Simulation summary

AlLuO3 in C2/m, #12 by MACE-MPA-0 (machine-learned potential) → atomic volume 11.4 Å³ per atom
gamma-TiCu in P4/nmm, +1.5% uniaxial strain along [110] by WC → electronic DOS in a window of about ±0.2 eV centered on the Fermi energy 0.622 states/eV per atom, mean Fermi speed 3.761 10⁵ m/s
CGe3PbSi3 in Cm, #8 by PBE (remark: doubtful: it includes the strain energy of another functional's geometry) → formation energy 0.29 eV per atom
GaInTe2 in P-3m1, #164 by r2SCAN+rVV10 (remark: without LO-TO splitting) → highest-frequency Γ mode without LO–TO splitting 247 1/cm
La3ScO6 in Pm by PBEsol (remark: doubtful: it relaxed to a cell whose proportions differ from the given one's by over 8%) → atomic volume 15.3 Å³ per atom
anatase TiO2 in I41/amd by PBE → atomic volume 11.7 Å³ per atom [measured: volume = 11.36 Å³/atom (diffraction)]
AlCu in R-3m, #166, under uniaxial strain of +2.4% in the [0001] direction by rVV10 → electronic DOS in a window of about ±0.2 eV centered on the Fermi energy 0.310 states/eV per atom, mean Fermi speed 9.521 10⁵ m/s, total energy per atom referenced to zero strain 5.090 meV per atom
cinnabar-type HgSe in P3_221, #154 by r2SCAN+rVV10 → atomic volume 26.1 Å³ per atom [measured: HgSe (F-43m): volume = 28.07 Å³/atom (diffraction)]
CuPt3Se4, 2D sheet by GFN1-xTB (tight binding) → calculated energy gap 0.00 eV
BFeNi in Ima2, #46 by PBEsol → longest Fe bond length in the first coordination shell 2.685 Å
CCrNTi in R3m, #160 by SevenNet-0 (machine-learned potential) (remark: not the ground state; without LO-TO splitting) → highest-frequency Γ mode without LO–TO splitting 796 1/cm
AlBP2, 2D sheet by r2SCAN → EA 3.52 eV